DFT results

r²SCAN predicts that a C substitutional on Ge (site 4 of 8) in rhombohedral SnGe<sub>8</sub>Si (space group R3m) (sublattice concentration 1/24) has a lattice constant a of 4.008 Å, a lattice constant c of 49.18 Å, a mean distance from the doped site to its 4 nearest neighbours of 2.080 Å and a change in volume per atom of -3.778 %.
r²SCAN gives Pt2NiCu9 (space group P-3m1) a lattice constant a of 5.156 Å, a lattice constant c of 6.300 Å, a density of 11.69 g/cm³, a mean distance to the nearest neighbour of 2.539 Å and a shortest distance between two atoms of 2.524 Å.
r²SCAN predicts that a Hf substitutional on Nb (site 1 of 2) in orthorhombic TiNb<sub>3</sub>Mo<sub>4</sub> (space group Pmmm) (dopant: Hf, 8.33%) has a lattice constant a of 3.215 Å, a lattice constant b of 4.547 Å, a lattice constant c of 9.032 Å, a mean distance from the doped site to its 8 nearest neighbours of 2.819 Å and a change in volume per atom of 0.326 %.
r²SCAN predicts that a Sb substitutional on S in cubic Zn<sub>4</sub>SSe<sub>3</sub> (space group P-43m) (sublattice concentration 1/4) has a lattice constant a of 5.639 Å, a mean distance from the doped site to its 4 nearest neighbours of 2.559 Å and a change in volume per atom of 2.344 %.
r²SCAN gives rhombohedral Mg<sub>2</sub>Pt<sub>3</sub>Ga<sub>2</sub> (space group R-3m) a lattice constant a of 4.326 Å and a lattice constant c of 21.25 Å.
r²SCAN gives SnGe6Si (space group Amm2) a lattice constant a of 4.077 Å, a lattice constant b of 8.146 Å and a lattice constant c of 11.53 Å.
r²SCAN+rVV10 gives a C substitutional on As (3-fold site) in monoclinic As<sub>2</sub>Se<sub>3</sub> (space group C2/m) (sublattice concentration 1/12) a lattice constant a of 13.58 Å, a lattice constant b of 3.753 Å, a lattice constant c of 9.621 Å, a mean distance from the doped site to its 3 nearest neighbours of 1.867 Å and a change in volume per atom of 1.156 %.
r²SCAN gives a Zn substitutional on Cu in stannite Cu<sub>2</sub>CdSnS<sub>4</sub> (sublattice concentration 1/8) a lattice constant a of 5.614 Å, a lattice constant c of 10.95 Å, a mean distance from the doped site to its 4 nearest neighbours of 2.360 Å and a change in volume per atom of 1.726 %.
HSE06 gives a Pb substitutional on Al in tetragonal ZnInAlTe<sub>4</sub> (space group I-4) (sublattice concentration 1/5) a lattice constant a of 6.205 Å, a lattice constant c of 12.18 Å, a mean distance from the doped site to its 4 nearest neighbours of 2.988 Å and a change in volume per atom of 1.658 %.
r²SCAN predicts that a W substitutional on Zn in monoclinic ZnMoO<sub>4</sub> (space group P2/c) (sublattice concentration 1/4) has a lattice constant a of 4.670 Å, a lattice constant b of 5.647 Å, a lattice constant c of 4.971 Å, a mean distance from the doped site to its 6 nearest neighbours of 1.921 Å and a change in volume per atom of 0.142 %.
r²SCAN gives trigonal LaRh<sub>2</sub>P<sub>2</sub> (space group P3<sub>2</sub>21) a lattice constant a of 6.729 Å and a lattice constant c of 7.080 Å.
r²SCAN predicts that Ge substituting for As (site 2 of 2) in Be2Si2PAs3 (space group C2) (1 in 24) has a lattice constant a of 11.77 Å, a lattice constant b of 5.280 Å, a lattice constant c of 5.279 Å and a change in volume per atom of 0.049 %.
r²SCAN gives a Se substitutional on Cl (site 1 of 2) in monoclinic Cs<sub>4</sub>AuHCl<sub>2</sub> (space group P2/m) (sublattice concentration 1/8) a lattice constant a of 8.612 Å, a lattice constant b of 4.954 Å, a lattice constant c of 8.519 Å, a mean distance from the doped site to its 6 nearest neighbours of 3.682 Å and a change in volume per atom of 0.801 %.
r²SCAN gives Mo substituting for W in W2Cr2CN3 (space group P-6m2) (12.5% Mo) a lattice constant a of 2.792 Å, a lattice constant c of 10.90 Å, a mean distance from the doped site to its 6 nearest neighbours of 2.166 Å and a change in volume per atom of -0.131 %.
r²SCAN+D3(BJ) gives rhombohedral Bi<sub>3</sub>Se<sub>4</sub> (space group R-3m) a lattice constant a of 4.321 Å and a lattice constant c of 37.77 Å. In the lab, it shows a = 4.22, c = 40.4 Å (diffraction).
r²SCAN gives a Pd substitutional on Pt in cubic Pt<sub>2</sub>Al (space group Fm-3m) (sublattice concentration 1/16) a lattice constant a of 5.777 Å, a mean distance from the doped site to its 4 nearest neighbours of 2.506 Å and a change in volume per atom of 0.024 %.